DFT results

BiIn$_2$SbTe$_6$, free-standing 2D crystal; PW91 (remark: doubtful); EA: 5.14 eV
Cd$_3$S$_2$Se (P3m1), (11$\bar{2}$0) slab, 6.4 Å slab; HSE06@PBE; EA: 3.99 eV
Na3PSe4 (P-421c); PET-OMAD-S (machine-learned potential); Hill shear modulus: 10.40 GPa; Young's modulus (Voigt–Reuss–Hill average): 27.05 GPa; elastic stiffness coefficient c$_{11}$: 39.31 GPa; elastic stiffness coefficient c$_{12}$: 13.73 GPa; elastic stiffness coefficient c$_{13}$: 14.92 GPa; elastic stiffness coefficient c$_{33}$: 38.42 GPa
GaAl$_2$P$_3$ (P3m1), (11$\bar{2}$0) slab, 5.8 Å slab; GGA-PBEsol (remark: doubtful: it includes the strain energy of another functional's geometry); E$_{surf}$: 1.04 J m-2
MgZn$_5$S$_6$ (P31m); GGA-PBE (remark: doubtful: it includes the strain energy of another functional's geometry); energy relative to the composition-weighted average of ZnS and MgS in their P63mc forms: 3.828 meV per atom
ordered InTe$_{0.5}$Se$_{0.5}$ (P3m1); PET-MAD-S 1.6+D3(BJ) (machine-learned potential); elastic stiffness coefficient c$_{44}$: 10.52 GPa; isotropic Poisson ratio (VRH): 0.264
K2PO3F (Pnma); r2SCAN meta-GGA; formation energy: -2.64 eV per atom
TlSe-type InTlTe2 (I4/mcm), (101) surface, 8.1 Å film; optB88-vdW (remark: doubtful: the cells may differ in a second way, such as a distortion that only some of them made, so their differences needn't come from the stated change); EA: 3.50 eV
delta-GaSe (P63mc), sheet, 3 layers; r²SCAN+D3(BJ); EA: 3.70 eV [experimental value: GaSe (phase not stated): electron affinity = 3.35 eV]
ScAl$_2$N$_3$ (P3m1), neutral N-site vacancy (next to 1 Al and 3 Sc), 24-atom supercell; GGA-PBE (remark: doubtful: the moment doesn't fit the electron count, so bands are partly filled on this k-mesh); net spin magnetisation per cell: 0.875 μ_B; maximum site-projected spin moment: 0.070 μ_B
ordered HgS$_{0.4}$Se$_{0.4}$Te$_{0.2}$ (Imm2); Stillinger-Weber (force field); Hill shear modulus: 18.34 GPa; Young's modulus (Voigt–Reuss–Hill average): 49.43 GPa; isotropic Poisson ratio (VRH): 0.348; polycrystalline longitudinal elastic wave velocity v$_l$: 3.121 km/s; S-wave velocity of the polycrystalline material: 1.508 km/s; elastic Debye temperature θ$_D$: 166.5 K
Li$_2$Ag$_5$ (C2/m), (001) slab, 8.6 Å slab; GGA-PBE; calculated band gap: 0.00 eV
Li3SbSe3 (R-3); WC (remark: doubtful: it includes the strain energy of another functional's geometry); formation energy: -0.85 eV per atom
ordered WS$_{1.5}$Se$_{0.5}$ (P$\bar{6}$m2), Cl substituting for Se, Cl doping level: 16.7%; PBE+D3(BJ) (remark: doubtful); net spin magnetisation per cell: 0.174 μ_B; maximum site-projected spin moment: 0.029 μ_B
CaMn$_2$Pb$_2$ (I4/mmm), (100) slab, 6.8 Å slab; GGA-PBE (remark: not the ground state); near-Fermi-level density of states (DOS, window half-width ≈ 0.2 eV): 1.123 states/eV per atom; spin polarisation near the Fermi level: -38.89 %; maximum site-projected spin moment: 3.291 μ_B
ordered In$_{0.125}$Ga$_{0.375}$Al$_{0.5}$ (Pm); r2SCAN meta-GGA (remark: doubtful: the cell and its end members may not have kept one structure); energy relative to the composition-weighted average of GaAl and InAl in their Pm forms: 29.47 meV per atom
zinc-blende GaP (F-43m), (110) surface, 7.7 Å film; GGA-PBEsol; ionization potential: 5.35 eV [experimental value: ionisation energy = 5.95 eV ((110) face)]
PtPdCu$_2$ (C2/m); GGA-PBE; near-Fermi-level density of states (DOS, window half-width ≈ 0.2 eV): 0.480 states/eV per atom; average Fermi velocity: 5.967 10⁵ m/s; Hill shear modulus: 64.83 GPa; Young's modulus (Voigt–Reuss–Hill average): 172.9 GPa; isotropic Poisson ratio (VRH): 0.333; polycrystalline longitudinal elastic wave velocity v$_l$: 4.510 km/s
TiPdSi$_2$ (Pmc2$_1$), (010) slab, 4.8 Å slab; GGA-PBE; EA: 4.45 eV
ordered InSe$_{0.75}$S$_{0.25}$ (Cm); MACE-MPA-0+D3(BJ) (machine-learned potential) (remark: without LO-TO splitting); highest-frequency Γ mode without LO–TO splitting: 269 cm^-1
AlBAs$_2$ (C2/m); SevenNet-0 (machine-learned potential); formation energy: -0.08 eV per atom
BiSbTe$_3$ (Cm), As substituting for Te (next to 1 Bi and 2 Sb), As doping level: 8.33%; PBE+D3(BJ); lattice parameter a: 15.62 angstrom; b-axis lattice constant: 4.315 angstrom; unit-cell edge length c: 9.144 angstrom; doped-site bond distance d$_{avg}$, averaged over the 3 nearest neighbours: 2.777 angstrom; per-atom volume change ΔV/V$_0$: -2.964 %
zinc-blende ZnSe; GGA-PBE; lattice parameter a: 5.737 angstrom; ρ: 5.079 g/cm³; average distance from each atom to its closest neighbor: 2.484 angstrom; shortest interatomic distance: 2.484 angstrom [experimental value: a = 5.667 Å (cubic), density = 5.27 g/cm³ (zincblende)]
CoPtSi$_2$ (Pmc2$_1$); GGA-PBEsol (remark: doubtful: it includes the strain energy of another functional's geometry); formation energy: -0.72 eV per atom
IrNiGe2 (Pmn21); PET-OMat-S (machine-learned potential) (remark: without LO-TO splitting); highest-frequency Γ mode without LO–TO splitting: 273 cm^-1
rock-salt CdO, (110) slab, 5.0 Å slab; PBEsol+SOC; near-Fermi-level density of states (DOS, window half-width ≈ 0.2 eV): 0.367 states/eV per atom
WMoSe2Te2 (P-6m2), neutral Se-on-W antisite, 24-atom cell; HSE06 hybrid DFT (remark: doubtful: the step to a band edge, which was taken from another method's bands, may not hold here); calculated E$_{LUMO}$ − E$_{HOMO}$: 0.000 eV
Li2TiO3 (Immm), (010) surface, 3.9 Å film; rigid-ion Morse (force field); E$_{surf}$: 1.18 J m-2
zinc-blende ZnS (F-43m); WC; volume: 19.2 Å3/atom [experimental value: volume = 19.78 Å³/atom (diffraction)]
LiC (Immm), (010) slab, 21.7 Å slab; r2SCAN meta-GGA; ionization potential: 6.48 eV
InGaS$_3$ (R3c); PET-OMat-S (machine-learned potential); elastic stiffness coefficient c$_{44}$: 8.02 GPa; isotropic Poisson ratio (VRH): 0.379; polycrystalline longitudinal elastic wave velocity v$_l$: 4.503 km/s; S-wave velocity of the polycrystalline material: 1.991 km/s; elastic Debye temperature θ$_D$: 243.2 K
FeCoNi (P3m1), (11$\bar{2}$0) slab, 10.0 Å slab; GGA-PBE; E$_{surf}$: 2.12 J m-2